## PbZrTa2Se8 (No. 8)
DFT-PBE results
theoretical Eg: 0.24 eV

## Al3P2As (No. 156), -1.2% [0001] uniaxial strain
GW (G0W0@LDA) results
theoretical Eg: 1.90 eV

## ordered AlAs0.5Sb0.5 (No. 115)
DFT-HSE06 results
theoretical Eg: 1.39 eV

## Ba2SnTiO6 (P4/mmm), -3% biaxial strain in the (001) plane, other dimensions held
DFT-HSE06 results
theoretical Eg: 3.34 eV

## ZrPt2Se6 (No. 164)
DFT (LDA) results
theoretical Eg: 0.00 eV

## BN (Fmm2), -2% uniaxial strain along [001]
GW (G0W0@PBEsol) results
theoretical Eg: 5.08 eV
measured: unstrained BN (phase not stated): band gap = 6.4 eV (300 K, indirect)

## tetradymite-type Sb2SeTe2 (R-3m), +1.5% uniaxial strain along [11-20]
B3LYP results
remark: doubtful: the gap is so narrow that the bands may be crossed or inverted
theoretical Eg: 0.04 eV
measured: unstrained Sb2SeTe2 (R-3m): band gap = 0.34 eV (296 K, optical transmission)

## corundum-type diindium trioxide
DFT-r2SCAN results
theoretical Eg: 1.77 eV
measured: band gap = 3.0 eV (corundum type, approximate)

## BiSb5Se3Te6, two-dimensional crystal
PBE0@PBE results
theoretical Eg: 1.49 eV

## HfTaSe2Te2, two-dimensional crystal
WC results
theoretical Eg: 0.00 eV

## Zn2SnGeN4 (No. 7), under uniaxial strain of +1.5% in the [001] direction, other dimensions fixed
HSE06@PBE results
theoretical Eg: 1.83 eV

## K2PbSnBr6 (No. 83), at 4 gigapascals
HSEsol results
theoretical Eg: 0.80 eV

## ordered Sc0.5In0.5N (No. 166), -1.5% [0001] uniaxial strain
GW (G0W0@PBE) results
theoretical Eg: 2.79 eV

## InAl2P3 (Cmc21), -2.25% biaxial strain in the (001) plane
HSE06@PBE results
remark: doubtful: the k-points may have missed a band edge, or a crossing of bands
theoretical Eg: 2.50 eV

## Sn4Ge2HfSiO16 (No. 69)
DFT-r2SCAN results
theoretical Eg: 2.13 eV

## GaAlAsSb (No. 160)
GW (G0W0@PBEsol) results
theoretical Eg: 1.07 eV